Calculated properties

HSEsol run on Nd2NiO4 [I4/mmm] (remark: not the ground state) finished: highest spin moment of any atom = 2.890 Bohr magnetons; vs lab value: Nd2NiO4 (P42/ncm): ordered moment = 3.2 μB (for Nd, at 1.5 K, by neutron diffraction, on a polycrystal)
PBEsol run on Ca2H6Os [Fm-3m, #225], lattice parameters set to Sr2OsH6 values finished: lowest zone-centre optic mode frequency (negative when imaginary) = 117.1 cm^-1, relative permittivity ε_r (electronic contribution, averaged over directions) = 4.482
r²SCAN run on Pt3Sb2Zn3 [Pmm2, #25], P = 8 GPa finished: average DOS within approximately ±0.2 eV of the Fermi level = 0.338 states/eV per atom
PBEsol run on HfZrSi2 [P21/c], -3% uniaxial strain along [001] finished: maximum distance from Hf to its first-shell neighbors = 2.886 Å, average transverse strain = 0.885 %
revTPSS run on HfSi4Ta5Zr2 [Cmm2, #35] finished: average DOS within approximately ±0.4 eV of the Fermi level = 0.562 states/eV per atom
LDA run on Si5Sn [P3m1, #156] finished: bulk modulus B = 84 GPa
PBEsol run on AlKO6Zr2 [Amm2, #38] finished: m_e* = 0.65 mₑ
PBEsol run on O10Ta3V [Pm, #6], +3% biaxial strain parallel to (001) finished: volume = 14 A^3/atom